Computed values

GaVO4 (gallium vanadate) (P3121) by PBE+U => volume 17.2 Å³ per atom
CaCu5-type YCu5 by PBEsol => volume 14.3 Å³ per atom [measured: volume = 14.81 Å³/atom (diffraction)]
YB6 (yttrium hexaboride) (Pm-3m) by PET-OMAD-S (machine-learned potential) => volume 9.7 Å³ per atom
nickel indium sulfide thiospinel, -2.25% [111] uniaxial strain by PBEsol => volume 19.7 Å³ per atom
WSSe (P3m1) by PET-OMAD-S+D3(BJ) (machine-learned potential) => volume 17.7 Å³ per atom
MnCr2S4 (C2/m), +2.4% uniaxial strain along [010] by CHGNet 0.3.0 (machine-learned potential) => volume 17.8 Å³ per atom [measured: unstrained MnCr2S4 (Fd-3m): volume = 18.45 Å³/atom (diffraction)]
AuGaCl4 (C2/m), P = 3 GPa by PBE+D3 => volume 22.2 Å³ per atom
Mg3CdF8 (P2/m) by PBEsol => volume 12.0 Å³ per atom
Sc3C2F (P-3m1), 17% unlike-species pairs, P-3m1 ordering by r2SCAN => volume 13.4 Å³ per atom
NaLiTa2O6 (R32) by MACE-MPA-0 (machine-learned potential) => volume 11.6 Å³ per atom
Li2TaNbO6 (R3), P = 3 GPa by PET-MAD-S 1.6 (machine-learned potential) => volume 10.7 Å³ per atom
HfZrGe2O8 (I-4), -1% biaxial strain parallel to (001) by SevenNet-0 (machine-learned potential) => volume 10.6 Å³ per atom